According to HSE06@PBE, the (11$\bar{2}$0) surface of trigonal Cd1 Mg1 S1 Se1 (P3m1, No. 156) (6.3 Å thick) has a theoretical E$_{g}$^dir of 3.311 eV.

In experiments on bulk Pd1 S1 Se1 (alloy, Pbca), the band gap is 0.65 eV. According to HSE06, the (100) surface of orthorhombic Pd1 S1 Se1 (Pca2$_{1}$, No. 29) (11.5 Å thick) (remark: doubtful: the run may have ended in a false, metastable or unconverged electronic or spin state) has a theoretical band gap E$_{g}$ of 0.00 eV.

At the PET-OMat-S (machine-learned potential) level, tetragonal Al3 Ga1 Te4 (I422, No. 97) shows a formation energy of -0.24 eV atom⁻¹.

At the RPBE level, a neutral vacant Ru site in hexagonal Ru1 W1 (P$\bar{6}$m2, No. 187) (simulation box of 36 atoms) shows a density of states within about 0.4 eV of the Fermi energy of 0.873 states/eV per atom.

At the LDA level, the (11$\bar{2}$0) surface of rhombohedral F4 Na1 Y1 (R$\bar{3}$m, No. 166) (3.8 Å thick) shows an electron affinity χ of 1.79 eV.

At the PBE+D3(BJ) level, trigonal S3 Se1 Sn2 (P3m1, No. 156) shows a theoretical largest energy gap near the Fermi level of 0.536 eV and a theoretical electronic gap between occupied and empty levels of 0.536 eV.

At the LDA level, neutral interstitial Si in orthorhombic Ca1 Si2 Zn2 (Imm2, No. 44) (25-atom host supercell, chemical potentials taken from the elemental phases) shows a defect formation enthalpy ΔH$_{f}$ of 2.62 eV.

According to WC, the (11-20) surface of V2CP MAX phase (P63/mmc) (7.6 Å film) has a work function φ of 4.24 eV.

According to r2SCAN, a 2D form of Cl1 O1 V1 has a density of states within about 0.4 eV of the Fermi energy of 0.298 states/eV per atom, an electron spin polarization in an energy window around E$_{F}$ of 100 % and a maximum local spin moment of 1.859 μ_B.

At the PBE level, neutral interstitial Pb in rhombohedral Pb2 S1 Se1 (R$\bar{3}$m, No. 166) (28-atom host supercell, chemical potentials taken from the elemental phases) shows a defect formation enthalpy ΔH$_{f}$ of 2.56 eV.

At the PBE level, the (001) surface of rocksalt TiN (8.5 Å thick) shows an average nearest-neighbour interatomic distance of 2.051 Å, a z$_{max}$ − z$_{min}$ of the slab's atomic positions of 6.472 Å and a minimum nearest-neighbour distance of 1.979 Å.

According to LDA, Cu5Al (P2/m) (remark: doubtful: it includes the strain energy of another functional's geometry) has a formation energy of -0.06 eV atom⁻¹.

According to PBE+D3(BJ), the neutral F interstitial in wurtzite GaN (nitrogen-rich, 36 atoms/cell) (remark: doubtful: it includes the strain energy of another functional's geometry) has a defect formation enthalpy ΔH$_{f}$ of 1.16 eV.

At the PBEsol level, the (110) surface of cubic Co1 Fe1 (Pm$\bar{3}$m, No. 221) (11.9 Å thick) shows an average nearest-neighbour interatomic distance of 2.390 Å, a z$_{max}$ − z$_{min}$ of the slab's atomic positions of 9.971 Å and a minimum nearest-neighbour distance of 2.324 Å.

At the PBEsol level, a neutral O vacancy (site 5 of 5) in K2TaNbO6 (Pm) (30-atom cell) (remark: doubtful) shows a net spin magnetic moment per cell of 0.166 μ_B and a maximum local spin moment of 0.031 μ_B.

At the LDA level, a Ti dopant on a Na site in CuAu-type NaBi (1 out of 16) (remark: doubtful: it includes the strain energy of another functional's geometry) shows an energy of substitution of 1.06 eV.

At the PBEsol level, HfTiN2 (P2/m) shows a lattice parameter a of 5.340 Å, a b lattice parameter of 3.094 Å and a lattice parameter c of 7.559 Å.

At the PBE+D3(BJ) level, trigonal Se8 Sn3 Zr1 (P$\bar{3}$m1, No. 164) shows a mean atomic volume of 25.2 Å³/atom.

According to LDA, neutral N on the Al site in trigonal Al2 N3 Y1 (P$\bar{3}$m1, No. 164) (24-atom host supercell, chemical potentials taken from the elemental phases) (remark: doubtful: it includes the strain energy of another functional's geometry) has a defect formation enthalpy ΔH$_{f}$ of 8.46 eV.

At the PBEsol level, the (11$\bar{2}$0) surface of rhombohedral Ag2 Ba1 Ga1 (R$\bar{3}$m, No. 166) (9.1 Å thick) shows a surface formation energy of 0.75 J/m².

According to r²SCAN+rVV10, a neutral Cd vacancy (next to 3 Se and 1 Te) in Cd3SeTe2 (P3m1) (24-atom cell, from the pure elements) (remark: doubtful: it includes the strain energy of another functional's geometry) has a defect formation enthalpy ΔH$_{f}$ of 3.36 eV.

Experiment gives Cs2SnI6 (Fm-3m) a = 11.534 Å (10 K, time-of-flight neutron powder diffraction). At the PBEsol level, Cs$_{2}$SnI$_{6}$ double perovskite shows a lattice parameter a of 11.56 Å, a ρ of 4.931 g/cm³, an average nearest-neighbour interatomic distance of 3.142 Å and a minimum nearest-neighbour distance of 2.873 Å.

At the LDA level, monoclinic Ge2 Pb1 S1 Se3 Sn1 (Cm, No. 8) shows a theoretical band gap E$_{g}$ of 0.66 eV.

At the PBEsol level, ScInAl6N8 (Cm) shows a mean atomic volume of 11.5 Å³/atom.

Measurements on bulk Mo1 S4 W1 (alloy, P63/mmc) find a smallest direct gap of 1.92 eV (80 K, reflectance). At the r²SCAN+D3(BJ) level, a 2D form of monoclinic Mo1 S4 W1 (Cm, No. 8) (2L) shows a theoretical E$_{g}$^dir of 1.750 eV.

According to PBE, orthorhombic Ge3 Si1 Sn2 (Cmc2$_{1}$, No. 36) has a formation energy of 0.05 eV atom⁻¹.

At the r2SCAN level, cubic Ba1 Hf2 O6 Sr1 (Fm$\bar{3}$m, No. 225) shows a lattice parameter a of 8.271 Å, a ρ of 7.958 g/cm³, an average nearest-neighbour interatomic distance of 2.239 Å and a mean bond length at the Hf site for 6-fold coordination of 2.068 Å.

According to r²SCAN+D3(BJ)-ATM, C substituting for P in Nb4As3P (Cm) (1 in 6) (remark: doubtful: it includes the strain energy of another functional's geometry) has an energy of substitution of 2.79 eV.

According to optB88-vdW, O substituting for N (next to 2 Nb and 4 Ta) in TaNbN2 (Pmm2) (25% O) (remark: doubtful) has a density of states within about 0.4 eV of the Fermi energy of 0.319 states/eV per atom.

At the LDA level, trigonal Cu2 S1 Se1 (P3m1, No. 156) shows a density of states within about 0.4 eV of the Fermi energy of 0.353 states/eV per atom.

At the PBEsol level, the neutral Li interstitial in CuAl2-type CrSb$_{2}$ (I4/mcm, No. 140) (simulation box of 24 atoms) shows a maximum displacement of a host atom from its unrelaxed position of 0.341 Å.

At the AM05 level, the (110) surface of HfNF (F-43m) (5.4 Å film) shows an electron affinity χ of 2.00 eV.